With DFT-LDA, we obtain for wurtzite ZnSe a theoretical smallest direct gap of 1.531 eV. Experimentally, ZnSe (P63mc) has a band gap of 2.8 eV (wurtzite, 0 K, direct).
Calculations on Zn3Mg5S8 [R3m] with PW91 yield a formation energy of -1.21 eV/atom.
Calculations on tetragonal BaFe2As2 [I4/mmm] (+3% biaxial strain in the (001) plane) with GGA-PBEsol yield a strain normal to the (001) plane of -3.869 %.
Calculations on AlScN2 [Pna21] (-1.5% biaxial strain in the (100) plane) with GGA-PBEsol yield an energy relative to the unstrained cell of 2.396 meV/atom and a mean in-plane stress, positive in tension of -2.129 GPa.
With GGA-PBEsol, we obtain for WMo3Ru12 [Pmm2] (-2% uniaxial strain along [001]) a density of states within about 0.4 eV of the Fermi level of 0.940 states/eV per atom and a uniaxial stress, positive in tension of -9.266 GPa.
With GGA-PBE, we obtain for h-WO3 [P6/mmm] (+1% uniaxial strain along [11-20]) (remark: doubtful) a hole mass (harmonic mean over directions) of 1.929 m_e.
Calculations on Co7Fe3 [Amm2] (+2% biaxial strain in the (001) plane) with GGA-PBEsol yield a density of states within about 0.2 eV of the Fermi level of 1.239 states/eV per atom, a spin polarisation near the Fermi level of -58.02 %, a largest spin moment on one atom of 2.413 μB and a mean in-plane stress, positive in tension of 5.549 GPa.
With GGA-PBE, we obtain for a sheet of CdSn3O4 (remark: doubtful) an electron affinity of 3.45 eV.
With GGA-PBE, we obtain for NiO [R-3m] a largest spin moment on one atom of 1.342 μB. Experimentally, it has an ordered moment of 1.8 μB (NaCl type, rhombohedrally distorted, for Ni).
With GGA-PBE, we obtain for a freestanding sheet of CeTe3 a largest spin moment on one atom of 0.633 μB.
With Stillinger-Weber (force field), we obtain for ZnHgSTe [P3m1] (at 4.5 GPa) a lowest optical phonon at the zone centre (negative if imaginary) of 65.38 cm⁻¹.
Calculations on PdPt3Ge4 [Pm] (+1% uniaxial strain along [010]) with GGA-PBE yield a volume of 16.9 Å³/atom.
Calculations on Al5InN6 [P3m1] (-1.6% biaxial strain in the (0001) plane) with DFT-LDA yield a volume of 10.8 Å³/atom.
Calculations on 6H-SiC [P63mc] (-1.2% biaxial strain in the (11-20) plane) with r²SCAN+D4 yield a theoretical band gap of 2.25 eV. Measurements on unstrained SiC (α (mainly 6H), P63mc) find a band gap of 2.86 eV (298 K).
Calculations on BiAgPCl [Pmn21] with PET-MAD-S 1.6 (machine-learned potential) (remark: doubtful: it relaxed to a cell whose proportions differ from the given one's by over 8%) yield a volume of 24.8 Å³/atom.
Calculations on Zn2Hg6SeSTe6 [R3m] with PET-OMat-S (machine-learned potential) yield a volume of 32.9 Å³/atom.
Calculations on TlMo4V2O17 [P-3m1] with r²SCAN yield a net magnetic moment of 0.01 μB/atom.
With HSE06@PBE, we obtain for orthorhombic NaOH (-4.5% uniaxial strain along [010]) a theoretical smallest direct gap of 4.724 eV.
Calculations on AuFeOS [R3m] with rev-vdW-DF2 yield a volume of 14.7 Å³/atom.
With GGA-PBEsol, we obtain for Mn4Pb4PAs3 [Pmm2] a formation energy of -0.05 eV/atom.
Calculations on CrCuO2 [C2/m] with rev-vdW-DF2 yield a largest spin moment on one atom of 2.683 μB. As measured, CrCuO2 (R-3m) has an ordered moment of 2.8 μB (for Cr, give or take 0.2, the largest moment of an elliptical helix, at 5 K, by neutron diffraction, on a single crystal).
With GGA-PBEsol, we obtain for Fe2Pt3Ni3 [P4mm] (-1% biaxial strain in the (001) plane) a strain normal to the (001) plane of 1.276 %.
Calculations on L11 CuNi (at 4.5 GPa) with GGA-PBEsol (remark: doubtful) yield a density of states within about 0.2 eV of the Fermi level of 0.830 states/eV per atom.
Calculations on HfSrO3 [P4/mbm] with PBE0@PBE yield a theoretical band gap of 6.24 eV. When HfSrO3 (cubic perovskite, Pm-3m) is measured, the band gap is 6.1 eV.